Calculated properties

Q: What does r²SCAN+rVV10 give for SnSe (I4/m, No. 87)?
A: The theoretical energy band gap is 0.99 eV.
When SnSe (Pnma) is measured, the band gap is 0.91 eV (300 K, optical absorption edge).

Q: What does QSGW give for LaAuO2 (R-3m)?
A: The theoretical energy band gap is 4.77 eV.

Q: What does HSE06@PBE give for BiLi12Sb3 (Pm-3m, No. 221)?
A: The theoretical energy band gap is 0.91 eV.

Task: estimate the r²SCAN result for cubic MoBaO3 (-1% uniaxial strain along [001]).
Answer: theoretical energy band gap 0.00 eV

Q: What does B1WC give for ScAlPAs (R3m) (+1% biaxial strain in the (11-20) plane)?
A: The theoretical energy band gap is 1.60 eV.

Task: estimate the WC result for Sn3AgCa (I4mm, No. 107) (on the lattice of BaAgSn3).
Answer: theoretical energy band gap 0.00 eV

Task: estimate the GGA-PBEsol result for YLuHgO2 (I4mm) (on the lattice of YLuAgO2).
Answer: theoretical energy band gap 0.00 eV

Q: What does HSE give for ZnV2O6 (Amm2) (+2% biaxial strain in the (001) plane, other dimensions held)?
A: The theoretical energy band gap is 3.38 eV.
Experimentally, unstrained ZnV2O6 (C2/m) has a band gap of 2.09 eV (powder, diffuse reflectance).

Q: What does GW (G0W0 from r²SCAN) give for Al2CO (R-3m, No. 166) (+2.25% biaxial strain in the (10-10) plane)?
A: The theoretical energy band gap is 1.84 eV.

Q: What does PBEsol+DMFT give for PbFe5 (P-3m1, No. 164)?
A: The theoretical energy band gap is 0.00 eV.

Q: What does HSE give for B3 BeSe (+1.5% shear strain between [001] and [110])?
A: The theoretical energy band gap is 3.47 eV.
Measurements on unstrained BeSe (F-43m) find a band gap of 4.0 eV.

Task: estimate the GW (G0W0 from HSE06) result for GaSc2N3 (C2/c, No. 15) (on the lattice of Sc2InN3).
Answer: theoretical energy band gap 2.20 eV

Task: estimate the HSE result for Zr4YO9 (P1, No. 1) (at 5 GPa).
Answer: theoretical energy band gap 0.00 eV

Task: estimate the r²SCANh result for scheelite-type WCaO4 (at 3 GPa).
Answer: theoretical energy band gap 5.39 eV

Task: estimate the r²SCAN+rVV10 result for NiPt2YB (P4/mmm, No. 123).
Answer: theoretical energy band gap 0.00 eV

Task: estimate the optB88-vdW result for NbTiP2 (P-3m1, No. 164) (on the lattice of TiWP2).
Answer: theoretical energy band gap 0.00 eV

Task: estimate the HSE result for GaAl3In4O12 (P-1, No. 2).
Answer: theoretical energy band gap 4.05 eV

Q: What does r²SCAN+rVV10 give for Al2Zn2Sr (I4/mmm, No. 139)?
A: The theoretical energy band gap is 0.00 eV.

Task: estimate the evGW0@r²SCAN result for Ga2HgS2Se2 (C2, No. 5) (at 2 GPa).
Answer: theoretical energy band gap 2.53 eV

Q: What does AM05 give for Ni2C (P-62m, No. 189)?
A: The theoretical energy band gap is 0.00 eV.

Task: estimate the DD-RSH-CAM result for SiSeS (P2/m).
Answer: theoretical energy band gap 1.40 eV

Task: estimate the HSE result for Sn3Pb3S4Se2 (P3m1, No. 156) (+1% uniaxial strain along [0001]).
Answer: theoretical energy band gap 0.49 eV

Q: What does HSE give for Ca3SiO (Imma, No. 74) (+2% biaxial strain in the (001) plane, other dimensions held)?
A: The theoretical energy band gap is 0.62 eV.
Experiment gives unstrained Ca3SiO (Imma) a band gap of 0.87 eV (powder, diffuse reflectance).

Q: What does HISS give for hexagonal GaN (+2.25% shear strain between [1-100] and [11-20])?
A: The theoretical energy band gap is 4.16 eV.
Experimentally, unstrained GaN (2H, P63mc) has a band gap of 3.39 eV (300 K).

Task: estimate the HSE result for LaAsO4 (I4_1/a, No. 88).
Answer: theoretical energy band gap 6.35 eV

Q: What does r²SCAN give for Al4CuAg2Rh (P3m1, No. 156)?
A: The theoretical energy band gap is 0.00 eV.

Task: estimate the HISS+SOC result for Cs2Li3At5 (C2/m).
Answer: theoretical energy band gap 3.09 eV

Task: estimate the SG4 result for BiLiRb2 (Cmcm, No. 63).
Answer: theoretical energy band gap 0.35 eV

Q: What does HSE give for Au5Ag (P-62m) (+1.5% shear strain between [0001] and [11-20])?
A: The theoretical energy band gap is 0.00 eV.

Task: estimate the HSE result for GaB5P6 (P31m, No. 157).
Answer: theoretical energy band gap 1.70 eV

Q: What does HISS give for Ga3Al2N4P (Cm) (+2% biaxial strain in the (010) plane, other dimensions held)?
A: The theoretical energy band gap is 1.59 eV.

Q: What does PBEsol+DMFT give for Zn3Ni3Si (R-3m, No. 166)?
A: The theoretical energy band gap is 0.00 eV.